DFT results

PBE0@PBE predicts that N substituting for O (site 1 of 2) in Cs3TaO8 (I-42m) (1 in 16) has a calculated largest gap near E$_F$ of 4.161 eV, a calculated E$_{gap}$ (HOMO-LUMO) of 4.161 eV, a net spin magnetic moment per cell of 1 μB and a maximum local spin moment of 0.242 μB.
r²SCAN predicts that Ge3SiO8 (Immm) has a calculated largest gap near E$_F$ of 3.136 eV and a calculated E$_{gap}$ (HOMO-LUMO) of 3.136 eV.
GGA-PBEsol predicts that a Pb$_\text{In}$ center (site 2 of 3) in Sc$_2$In$_3$AlN$_6$ (Pm) (substituted fraction x = 1/6) has a calculated largest gap near E$_F$ of 0.453 eV and a calculated E$_{gap}$ (HOMO-LUMO) of 0.000 eV.
GGA-PBEsol predicts that a N$_\text{O}$ center (site 1 of 2) in ordered Sn$_{0.5}$Si$_{0.5}$O$_2$ (C222$_1$) (substituted fraction x = 1/16) has a calculated largest gap near E$_F$ of 1.376 eV and a calculated E$_{gap}$ (HOMO-LUMO) of 0.916 eV.
LAK predicts that ordered Ga$_{0.8}$Al$_{0.2}$Sb (Imm2) has a calculated largest gap near E$_F$ of 0.889 eV and a calculated E$_{gap}$ (HOMO-LUMO) of 0.889 eV. In the lab, Ga0.8Al0.2Sb (alloy, F-43m) shows a band gap of 0.94 eV (300 K, cast ingot, p-type 8.6e17 to 2.8e18 cm-3, optical).
mBJ gives a Te$_\text{Sb}$ center in osmium diantimonide (Pnnm) (substituted fraction x = 1/16) a calculated largest gap near E$_F$ of 0.477 eV and a calculated E$_{gap}$ (HOMO-LUMO) of 0.000 eV. In experiments on undoped OsSb2 (Pnnm), the band gap is 0.2 eV.
GGA-PBE predicts that an As$_\text{S}$ center (site 1 of 5) in Hf$_3$S$_5$Se (P3m1) (substituted fraction x = 1/20) (remark: doubtful) has a calculated largest gap near E$_F$ of 0.219 eV. When undoped Hf3S5Se (alloy, P-3m1) is measured, the band gap is 1.73 eV (300 K, optical absorption edge).
HSE03 gives a neutral Va$_\text{Li}$ center (site 1 of 2) in Li$_2$CuMoWO$_8$ (P1) (periodic cell with 26 atoms) (remark: doubtful) a calculated largest gap near E$_F$ of 1.598 eV.
HSE06+D3(BJ) gives ordered Cd$_{0.5}$Mg$_{0.5}$Te (P3m1) (at a (0001) biaxial strain of +1.6%) a calculated largest gap near E$_F$ of 2.145 eV and a calculated E$_{gap}$ (HOMO-LUMO) of 2.145 eV.
HSE gives Ca2Mg4AsN3 (P1) a calculated largest gap near E$_F$ of 0.906 eV and a calculated E$_{gap}$ (HOMO-LUMO) of 0.906 eV.
HSE06@PBE gives BiSbSe2Te (R3m) a calculated largest gap near E$_F$ of 0.703 eV and a calculated E$_{gap}$ (HOMO-LUMO) of 0.703 eV. In experiments on BiSbSe2Te (tetradymite solid solution, R-3m), the band gap is 0.3 eV (77 K, scanning tunneling spectroscopy).
HSE06@PBE predicts that a neutral Va$_\text{S}$ center (next to 3 Mo) in ordered Mo$_{0.5}$W$_{0.5}$S$_2$ (P-6m2) (periodic cell with 24 atoms) has a calculated largest gap near E$_F$ of 0.726 eV and a calculated E$_{gap}$ (HOMO-LUMO) of 0.726 eV. As measured, undoped Mo0.5W0.5S2 (alloy, P63/mmc) has a band gap of 1.4 eV (photoluminescence at ambient conditions).
HSE06+D3(BJ) gives ordered Zr$_{0.25}$Hf$_{0.75}$O$_2$ (P2/m) a calculated largest gap near E$_F$ of 5.437 eV and a calculated E$_{gap}$ (HOMO-LUMO) of 5.437 eV.
HSE predicts that a neutral Va$_\text{K}$ center (4-fold site) in K$_3$TaO$_8$ (I-42m) (periodic cell with 24 atoms) has a calculated largest gap near E$_F$ of 4.718 eV, a calculated E$_{gap}$ (HOMO-LUMO) of 0.000 eV, a net spin magnetic moment per cell of 1 μB and a maximum local spin moment of 0.105 μB.
GGA-PBE predicts that a Se$_\text{As}$ center (site 3 of 4) in GaAl$_5$As$_6$ (Pmm2) (Se doping level: 4.17%) has a calculated largest gap near E$_F$ of 1.308 eV and a calculated E$_{gap}$ (HOMO-LUMO) of 0.000 eV.
PBEsol+U gives a Ga$_\text{Zn}$ center in ordered Mg$_{0.5}$Zn$_{0.5}$O (P-4m2) (Ga doping level: 25%) a calculated largest gap near E$_F$ of 1.839 eV and a calculated E$_{gap}$ (HOMO-LUMO) of 0.000 eV. In the lab, Mg0.5Zn0.5O (alloy, P63mc) shows a band gap of 4.5 eV (film).